First-principles data

AsIPdPt (R3m) was studied in PBE+D3(BJ), where its atomic volume equals 20.9 Å³/atom. In experiments on Si3N4 (P63/m), the volume is 10.39 Å³/atom (200 K, diffraction). Within DFT (PBEsol), β-Si3N4 (P63/m) is found to have an atomic volume of 10.5 Å³/atom. Within TPSS, AuCo (P4/mmm) is found to have an atomic volume of 14.3 Å³/atom. Within SevenNet-0 (machine-learned potential), Sc3GaO6 (R3) is found to have an atomic volume of 11.5 Å³/atom. Experimentally, NSc (Fm-3m) has a volume of 11.46 Å³/atom (diffraction). rock salt NSc (Fm-3m) was studied in DFT (PBE), where its atomic volume equals 11.5 Å³/atom. NScZr3 (Cmcm) was studied in DFT (PBE), where its atomic volume equals 19.4 Å³/atom. CoNiSi4 (Pmmn) was studied in MACE-MPA-0 (machine-learned potential), where its atomic volume equals 13.2 Å³/atom. Within PET-OMat-S (machine-learned potential), AlGa2In3P6 (Pm) is found to have an atomic volume of 23.5 Å³/atom. Within PET-OMAD-S (machine-learned potential), Ti3TaNb2C6 (P2/m) is found to have an atomic volume of 10.5 Å³/atom. Ge2Mg6Si (Immm) was studied in PBEsol+D3, where its atomic volume equals 21.1 Å³/atom. ordered InP0.75As0.25 (Amm2) was studied in GFN1-xTB (tight binding), where its atomic volume equals 26.9 Å³/atom. ordered Sn0.25Ge0.75Se (Pm) was studied in rev-vdW-DF2, where its atomic volume equals 24.4 Å³/atom. Within r2SCAN meta-GGA, ordered Cd0.5Zn0.5Te (Cm) is found to have an atomic volume of 31.7 Å³/atom. Within DFT (PBEsol), Cd2Ga3InO8 (R-3m) is found to have an atomic volume of 12.1 Å³/atom. Within DFT (PBE), AuHO2 (Pmn21) is found to have an atomic volume of 10.4 Å³/atom. Measurements on CsGaS2 (C2/c) find a volume of 30.83 Å³/atom (diffraction). CsGaS2-mC16 (C2/c) was studied in r2SCAN meta-GGA, where its atomic volume equals 31.5 Å³/atom. Al2AsN (Cm) was studied in DFT (PBEsol), where its atomic volume equals 15.6 Å³/atom. PbSi4C5 (R3m) was studied in PET-OMat-S (machine-learned potential), where its atomic volume equals 11.9 Å³/atom. N6Sc5Y (Cmmm) was studied in r2SCAN meta-GGA, where its atomic volume equals 12.1 Å³/atom. Experimentally, MoS2 (R3m) has a volume of 17.68 Å³/atom (diffraction). 3R-MoS2 (R3m) was studied in PBE+D3(BJ), where its atomic volume equals 17.2 Å³/atom. Within PBE+D3(BJ), ordered In0.75Ga0.25Se (Cm) is found to have an atomic volume of 28.1 Å³/atom. As measured, Si (Fd-3m) has a volume of 20.02 Å³/atom (diffraction). diamond cubic Si (Fd-3m) was studied in WC, where its atomic volume equals 20.3 Å³/atom. In experiments on RbF (Fm-3m), the volume is 22.43 Å³/atom (diffraction). Within SevenNet-l3i5 (machine-learned potential), rock-salt RbF (Fm-3m) is found to have an atomic volume of 23.7 Å³/atom. AlN3ScY (P3m1) was studied in PET-OMAD-S+D3(BJ) (machine-learned potential), where its atomic volume equals 10.9 Å³/atom.